## Y₂Ru₂O₇ pyrochlore, -1% biaxial strain in the (001) plane
r²SCAN results
spin polarisation near the Fermi level: -93.93 %
largest spin moment on one atom: 1.601 μB
energy relative to the unstrained cell: 2.913 meV/atom
mean in-plane stress, positive in tension: -3.628 GPa
experimental value: unstrained Y2Ru2O7 (Fd-3m): ordered moment 1.36 μB (for Ru, roughly, by neutron scattering)

## Ru₃RhCo₆ (P3m1), +3% uniaxial strain along [1-100]
HSEsol results
spin polarisation near the Fermi level: -15.90 %
largest spin moment on one atom: 2.204 μB

## D019 Fe3Ga (P63/mmc), -2% biaxial strain in the (0001) plane
r²SCAN results
spin polarisation near the Fermi level: -38.84 %
largest spin moment on one atom: 2.486 μB
experimental value: unstrained Fe3Ga (Fm-3m): ordered moment 1.7 μB (for Fe)

## Mg₄MnPd₅ (P4/mmm)
PBEsol results
remark: not the ground state
spin polarisation near the Fermi level: -12.97 %
largest spin moment on one atom: 3.886 μB

## VSn₃S₃Se₅ (Pm)
r²SCAN+rVV10 results
spin polarisation near the Fermi level: 57.29 %
largest spin moment on one atom: 1.258 μB

## La₂Rh₄FeAs₃ (P4̄m2)
PBEsol results
remark: doubtful
spin polarisation near the Fermi level: -8.57 %
largest spin moment on one atom: 2.707 μB

## WTi₃O₈ (Immm)
r²SCAN results
spin polarisation near the Fermi level: 58.78 %
largest spin moment on one atom: 0.917 μB

## FeRu₅Si₄ (P4/mmm)
optB88-vdW results
remark: not the ground state
spin polarisation near the Fermi level: -8.07 %
largest spin moment on one atom: 2.905 μB

## CeBiTe (P4/nmm), -4.5% biaxial strain in the (100) plane
PBEsol results
spin polarisation near the Fermi level: 85.14 %
largest spin moment on one atom: 0.649 μB
energy relative to the unstrained cell: 34.80 meV/atom
mean in-plane stress, positive in tension: -4.428 GPa

## UCu₂P₂ (P3̄m1), +2.25% biaxial strain in the (10-10) plane, other dimensions held
PBEsol results
spin polarisation near the Fermi level: 99.55 %
mean in-plane stress, positive in tension: 6.511 GPa

## Sr₃RuO₆ (R3̄)
AM05 results
spin polarisation near the Fermi level: 72.39 %
largest spin moment on one atom: 1.274 μB

## Cs2KVBr6 (Fm-3m), on the lattice of Cs2KVCl6
r²SCAN results
spin polarisation near the Fermi level: 100 %
largest spin moment on one atom: 1.919 μB

## Ni₅AuIn₂ (I4/mmm)
PBEsol results
remark: doubtful
spin polarisation near the Fermi level: -18.00 %

## ZrMn6Ge6 (P6/mmm), spins parallel
HISS results
remark: doubtful
spin polarisation near the Fermi level: -3.50 %

## Ti5Co4Ag (P4/mmm), +1.5% uniaxial strain along [110], other dimensions held
PBEsol results
remark: doubtful
spin polarisation near the Fermi level: 12.75 %

## Mg2Sc2Co (I4/mmm), at 4 GPa
PBEsol results
spin polarisation near the Fermi level: 0.07 %
magnetocrystalline anisotropy (positive for an easy axis): 0.001 meV/atom
magnetocrystalline anisotropy per volume (positive for an easy axis): 0.011 MJ/m³
orbital moment of the most magnetic element: 0.030 μB

## VCd (P2₁/m)
r²SCAN results
spin polarisation near the Fermi level: -8.39 %
largest spin moment on one atom: 0.430 μB

## Rb₂CuNiCl₆ (P3̄m1), -1% biaxial strain in the (0001) plane
MGGAC results
spin polarisation near the Fermi level: -100 %
largest spin moment on one atom: 1.649 μB

## RuCo₂GeSi₂ (Amm2), +2% uniaxial strain along [001], other dimensions held
PBEsol results
spin polarisation near the Fermi level: -32.28 %
largest spin moment on one atom: 0.708 μB
energy relative to the unstrained cell: 3.897 meV/atom
uniaxial stress, positive in tension: 5.495 GPa

## Mn₃Si (Pm3̄n)
LAK results
spin polarisation near the Fermi level: -63.44 %
largest spin moment on one atom: 3.790 μB
experimental value: Mn3Si (Fm-3m): ordered moment 0.19 μB (single crystal, for Mn, single-crystal neutron diffraction)

## Ce2NiRh5B2 (I4/mmm)
PBEsol results
spin polarisation near the Fermi level: 72.93 %
largest spin moment on one atom: 0.407 μB

## MnCo₂Ni₉ (P4/mmm), at 4 GPa
PBEsol results
spin polarisation near the Fermi level: -53.37 %
shear modulus (Hill average): 114.3 GPa
Young's modulus (Hill average): 295.9 GPa
elastic constant C11: 332.4 GPa
elastic constant C12: 194.5 GPa
elastic constant C13: 193.8 GPa

## MnP₂Se₂ (P3̄m1)
vdW-DF-cx results
remark: doubtful
spin polarisation near the Fermi level: -27.31 %

## YbFeIn₅ (P4/mmm)
PBEsol results
remark: not the ground state; 4f moments left out
spin polarisation near the Fermi level: -54.82 %
largest spin moment on one atom: 1.651 μB

## Co5Al4Ge (P4/mmm)
LDA results
remark: doubtful
spin polarisation near the Fermi level: 5.56 %

## CsIrF6 (R-3m), +1.5% uniaxial strain along [0001]
SCAN results
spin polarisation near the Fermi level: -100 %
largest spin moment on one atom: 1.282 μB

## PtCo₂Ni₂Al₅ (R3m)
PBEsol results
remark: doubtful
spin polarisation near the Fermi level: -16.96 %
largest spin moment on one atom: 0.301 μB

## Co₂Cu₅Ni₅ (C2/m)
HSE06 results
spin polarisation near the Fermi level: -17.21 %
largest spin moment on one atom: 2.224 μB

## CrRu₅Si₄ (P4/mmm)
AM05 results
remark: not the ground state; doubtful
spin polarisation near the Fermi level: 25.41 %

## FeRh4In5 (P4/mmm), on the lattice of FeCo4In5
PBEsol results
remark: doubtful
spin polarisation near the Fermi level: -12.23 %

## CuAgIrBr₆ (R3), +2.4% biaxial strain in the (0001) plane
LDA results
remark: doubtful: the smearing may have much effect on the result
spin polarisation near the Fermi level: -15.62 %
largest spin moment on one atom: 0.164 μB

## CoPt₇ (Fm3̄m), +1% biaxial strain in the (001) plane
HSE06 results
spin polarisation near the Fermi level: -14.48 %
largest spin moment on one atom: 2.526 μB